DFT (r2SCAN) predicts that Zn substituting for Al (next to 10 Al and 2 Ni) in NiAl3 (Pmmm) (1 in 24) has an electronic density of states near the Fermi level (within about 0.4 eV) of 0.356 states/eV per atom.

r²SCAN+SOC gives magnesium incorporated on the tin sublattice in SnAg6Sb (P4/mmm, #123) (1 in 4) (remark: doubtful) an electronic density of states near the Fermi level (within about 0.4 eV) of 0.288 states/eV per atom.

hybrid DFT (HSE06) gives the (0001) surface of Ta5Mo2 (R-3m) (13.0 Å film) an electronic density of states near the Fermi level (within about 0.2 eV) of 0.926 states/eV per atom.

DFT (r2SCAN) gives Ir3Fe2 (R-3m, #166) a V/N of 13.5 Å³ per atom.

DFT (PBEsol) predicts that gold incorporated on the platinum sublattice in PtNb7 (R-3m, #166) (1 in 4) has a substitution energy E_sub of 1.20 eV.

r²SCAN+SOC predicts that the (100) surface of LaCuIn2 (Cmcm) (9.0 Å film) has an E_surf of 1.08 J/m2.

PBEsol+DMFT predicts that C substituting for N in Mn3SnN (Pm-3m) (1 in 7) has a highest long-lived on-site d-electron moment in the paramagnetic (PM) phase of 1.372 μ_B and a max. d-shell μ_inst of 2.356 μ_B.

MACE-MPA-0 (machine-learned potential) predicts that the CoSnGe(110) surface (F-43m, #216) (10.4 Å film) has an E_surf of 0.95 J/m2.

DFT (PBEsol) gives Mn6BGe2 (P-62m) a V/N of 11.1 Å³ per atom.

vdW-DF-cx gives La4Se3S5 (P1, #1) (remark: doubtful: the gap is so narrow that the bands may be inverted) a hole effective mass (harmonic mean over directions) of 0.348 m0.

PET-MAD-S 1.6 (machine-learned potential) gives Zn3Al2Si3N8 (Pm) a bulk modulus of 172 GPa.

DFT (r2SCAN) predicts that the (0001) surface of Ni3Al (P63/mmc) (8.1 Å film) has an electronic density of states near the Fermi level (within about 0.2 eV) of 0.867 states/eV per atom, a spin polarization near the Fermi level of -62.16 % and a largest on-site spin moment of 0.416 μ_B.

hybrid DFT (HSE06) gives a neutral carbon-site vacancy (next to 6 Hf) in ZrHf3C4 (Pm-3m, #221) (64-atom cell, from the pure elements) (remark: doubtful: it includes the strain energy of another functional's geometry) a formation energy E_f of 1.25 eV.

DFT (r2SCAN) gives a neutral aluminum-site vacancy (site 2 of 4) in Al7GaAs8 (Amm2, #38) (64-atom cell) a mean radial shift ⟨Δr⟩ of the defect's first neighbours (negative if inward) of -0.054 Å and a maximum host-atom displacement of 0.059 Å.

HSEsol predicts that the Sc4N2Se3(010) surface (C2/m, #12) (7.3 Å film) has a calculated bandgap of 2.36 eV.

MACE-MPA-0 (machine-learned potential) predicts that Ag5Zr (C2/m, #12) has an arithmetic mean of the Voigt and Reuss shear moduli of 25.27 GPa, a Young's modulus E in the Hill approximation of 69.39 GPa, a ν_VRH of 0.373, an isotropic aggregate VP of 3.651 km s⁻¹, a shear sound speed (polycrystalline) of 1.643 km s⁻¹ and a θD from the mean sound velocity of 208.1 K.

PET-OMAD-S (machine-learned potential) predicts that scandium incorporated on the zirconium sublattice in ZrPbO3 (Imma, #74) (1 in 6) has a substitution energy E_sub of 1.24 eV.

hybrid DFT (HSE06) predicts that coesite (SiO2) (C2/c) has a formation energy from the elements of -2.90 eV atom⁻¹. When it is measured, the formation enthalpy is -907.6 kJ/mol (coesite, 298 K, assessed for consistency with phase equilibria).

DFT (PBEsol) predicts that the (010) surface of VS (Pnma) (7.9 Å film) has an E_surf of 1.40 J/m2.

hybrid DFT (HSE06) gives the Al3Sc5(110) surface (P4/mmm, #123) (4.4 Å film) a work function φ of 3.43 eV.

PBE0-1/3 predicts that In3AlP4 (I-42m) has a calculated max. energy gap near EF of 3.149 eV and a calculated highest occupied to lowest unoccupied eigenvalue gap of 3.149 eV. Measurements on In3AlP4 (alloy, P63mc) find a band gap of 2.05 eV (nanostructure, 300 K, cathodoluminescence).

DFT (LDA) gives the TiNaCs2F6(110) surface (Fm-3m, #225) (6.2 Å film) a net magnetic moment μ of 0.10 μ_B/atom.

DFT (r2SCAN) gives fluorine incorporated on the oxygen sublattice (next to 2 Hf and 1 Nb) in NbHfO4 (P-42_1m, #113) (1 in 16) an electronic density of states near the Fermi level (within about 0.4 eV) of 0.479 states/eV per atom.

DFT (PBEsol) predicts that a neutral Al-on-Cu antisite (site 3 of 3) in Ca2Cu4AlGe3 (P-4m2) (30-atom cell, from the pure elements) has a formation energy E_f of 0.28 eV.

PET-MAD-S 1.6+D3(BJ) (machine-learned potential) predicts that the AuBaSbTe3(010) surface (P2_1/m, #11) (8.9 Å film) has an E_surf of 0.42 J/m2.

DFT (PBEsol) predicts that gold incorporated on the palladium sublattice in Ga2Pd2LaBa (P-3m1, #164) (1 in 8) (remark: doubtful) has a substitution energy E_sub of 0.01 eV.

r²SCAN+rVV10 predicts that the Sn2Ni2Sr2N(010) surface (C2/m, #12) (6.2 Å film) has an E_surf of 1.20 J/m2.

MACE-MPA-0 (machine-learned potential) gives Cu3CaSiGe3O12 (R-3, #148) an arithmetic mean of the Voigt and Reuss shear moduli of 116.5 GPa, a Young's modulus E in the Hill approximation of 292.7 GPa, a highest Γ-point phonon frequency of the simulation cell of 639.5 cm-1, an E_mix (ref. CaCu3Ge4O12 and CaCu3Si4O12, both Im-3) of 3.075 meV atom⁻¹, a ν_VRH of 0.257 and an isotropic aggregate VP of 7.835 km s⁻¹.

DFT (r2SCAN) gives Ta8Ag (I4/mmm) a cell length a of 9.697 Å, a length of lattice vector c of 3.437 Å, a ρ_calc of 15.99 g/cm³, a nearest-neighbor distance averaged over all atoms of 2.835 Å and a minimum interatomic distance of 2.803 Å.

DFT (r2SCAN) gives Ni4Co2FeMn (P-4m2, #115) a cell length a of 3.560 Å and a length of lattice vector c of 6.984 Å.

SCAN predicts that Ta2PbSrO7 (C2, #5) (remark: doubtful: it includes the strain energy of another functional's geometry) has a formation energy from the elements of -2.84 eV atom⁻¹.

DFT (r2SCAN) gives the AlTi2O5(001) surface (Cmcm, #63) (19.3 Å film) a nearest-neighbor distance averaged over all atoms of 1.864 Å, a film thickness measured between the outermost atomic centers of 17.27 Å and a minimum interatomic distance of 1.719 Å.